Simulation summary

Calculations on O-site As (next to 2 Ge and 1 Sn) in SnGeO4 in Cmmm, No. 65 (substituted fraction x = 1/16) with EV93 yield a net spin magnetic moment per cell of 0.992 Bohr magnetons and a max. atomic spin moment ms of 0.442 Bohr magnetons.
Calculations on Al-site Tl (site 2 of 4) in ScHf3Al8 in Cm, No. 8 (substituted fraction x = 1/24) with optB88-vdW (remark: doubtful: it includes the strain energy of another functional's geometry) yield an energy of substitution of 2.0 eV.
With MACE-MPA-0 (machine-learned potential), we obtain for In-site Pb in In2GaP2Sb in I-4m2, No. 119 (substituted fraction x = 1/10) an energy of substitution of 0.9 eV.
Calculations on Ge substituting for Ta in Ta2N in P-31m (5.56% Ge) with GGA-PBEsol yield a D(E) averaged from about 0.4 eV below to about 0.4 eV above EF of 0.354 states/eV per atom.
Calculations on MgNi2P2(100) surface in I4/mmm, No. 139 (9.6 Å thin film) with r²SCAN yield a surface formation energy of 1.2 J/m².
With HSEsol, we obtain for ZrNb2C2(100) surface in Immm, No. 71 (8.1 Å thin film) a D(E) averaged from about 0.2 eV below to about 0.2 eV above EF of 0.423 states/eV per atom.
With GGA-PBEsol, we obtain for a film, in (10-10) orientation, of Pd6Sn2Si (thickness: approx. 12 Å, indexing: ordered cell, substitution: Ni for outermost Pd) a work function Φ of 4.6 eV.
Calculations on Ca-site Te in pyrochlore Ca2Nb2O7 (substituted fraction x = 1/8) with GGA-PBEsol yield an energy of substitution of 6.7 eV.
With GGA-PBEsol, we obtain for Co substituting for Pt in PtCu3 in Pm-3m (1 in 8) (remark: doubtful) a net spin magnetic moment per cell of 1.656 Bohr magnetons.
Calculations on Ge2Si2C in Cm, No. 8 with MACE-MPA-0 (machine-learned potential) (remark: without LO-TO splitting) yield a highest Γ-point phonon frequency of 586 cm-1.
Calculations on TiCu3Ag5 in Imm2 with EAM (force field) yield an average volume per atom of 16 Å3/atom.
Calculations on Cd substituting for Ag in PtAg3 in Pm-3m (1 in 24) with r²SCAN yield a unit cell dimension a of 4.056 Å, an average distance from the dopant site to its 12 nearest neighbors of 2.876 Å and a volumetric strain based on volume per atom of 0.313 %.
Calculations on Ta2NbRu3 in P4/mmm with PET-MAD-S 1.6 (machine-learned potential) yield an average volume per atom of 16 Å3/atom.
Calculations on a film, in (100) orientation, of Ca2MgPt2 (about 9 Å thick, with strontium in place of the outermost calcium) with r²SCAN yield a calculated bandgap of 0.0 eV.
With HSE, we obtain for BaLaSiGe in Cmc21, No. 36 an average volume per atom of 30 Å3/atom.
Calculations on La3HfBi5 in P63/mcm, No. 193 with r²SCAN (remark: doubtful: the k-mesh, or the interpolation on it, may be too coarse) yield a unit cell dimension a of 9.900 Å and a unit-cell edge length c of 6.519 Å. When it is measured, a = 9.751, c = 6.509 Å (293 K, diffraction).
With r²SCAN, we obtain for a neutral Zn monovacancy in CoPd6Zn in P4/mmm, No. 123 (32-atom host supercell) an avg. 1NN radial relaxation around the defect (+ outward, − inward) of -0.011 Å and a maximum change in position of a host atom of 0.017 Å.
With GGA-PBEsol, we obtain for Fe substituting for Cu in Ru2NiCu in P4/mmm (1 in 9) (remark: doubtful) an energy of substitution of -0.5 eV.
Calculations on Mg substituting for In (4-fold site) in Ni3In7 in Im-3m (1 in 28) with r²SCAN+rVV10+SOC yield a D(E) averaged from about 0.4 eV below to about 0.4 eV above EF of 0.305 states/eV per atom.
Calculations on UWC2(010) surface in Pnma, No. 62 (8.0 Å thin film) with GGA-PBEsol yield a surface formation energy of 3.3 J/m².
With DFT-LDA, we obtain for WMoVSe6 in Cm, No. 8 a magnetic moment per atom of 0.0 Bohr magnetons per atom.
With SevenNet-0 (machine-learned potential), we obtain for ErTl in Pm-3m an average volume per atom of 27 Å3/atom. As measured, it has a volume of 25.41 Å³/atom (diffraction).
Calculations on Ba3Al2Sn3 in P21/m, No. 11 with GGA-PBEsol yield a unit cell dimension a of 4.834 Å, a length of lattice vector b of 16.23 Å and a unit-cell edge length c of 6.814 Å.
Calculations on Cu3VSSe3 in R3m, No. 160 with GGA-PBEsol yield a bulk modulus B0 of 44 GPa.
Calculations on a neutral Pt monovacancy (site 3 of 3) in Pt3In in C2/m, No. 12 (32-atom cell, Pt-rich growth conditions) with r²SCAN+SOC (remark: doubtful: it includes the strain energy of another functional's geometry) yield an E_f of 0.8 eV.
Calculations on In substituting for Sn in Ca3PtGa3Sn2 in P31m (1 in 6) with PET-MAD-S 1.6 (machine-learned potential) yield an energy of substitution of 0.3 eV.
Calculations on Se-site P in Cd2GeSe4 in I-4, No. 82 (substituted fraction x = 1/20) with DFT-LDA yield a net spin magnetic moment per cell of 1 Bohr magnetons and a max. atomic spin moment ms of 0.746 Bohr magnetons.
With HISS, we obtain for a (10-10) film of HfNbCSn (about 8 Å thick, with Ge for the outermost Sn) a D(E) averaged from about 0.2 eV below to about 0.2 eV above EF of 0.453 states/eV per atom.
With SG4, we obtain for Hf-site Ta in HfIrAl5 in P4/mmm, No. 123 (substituted fraction x = 1/4) a D(E) averaged from about 0.4 eV below to about 0.4 eV above EF of 0.379 states/eV per atom.
With DFT-LDA, we obtain for the (010) surface of Bi2InS4Cl in C2/m (9.7 Å film) (remark: doubtful: it includes the strain energy of another functional's geometry) a surface formation energy of 0.7 J/m².
Calculations on Cd4Zn4S3Se5 in P3m1, No. 156 with HSE yield a calculated largest gap near EF of 1.776 eV and a calculated E_LUMO − E_HOMO of 1.776 eV.
Calculations on Pt substituting for Fe in Sc3FeC3 in Cmcm (1 in 4) with GGA-PBEsol yield a D(E) averaged from about 0.4 eV below to about 0.4 eV above EF of 0.560 states/eV per atom, a spin polarisation near the Fermi level of 3.24 %, a net spin magnetic moment per cell of 1.433 Bohr magnetons and a max. atomic spin moment ms of 0.676 Bohr magnetons.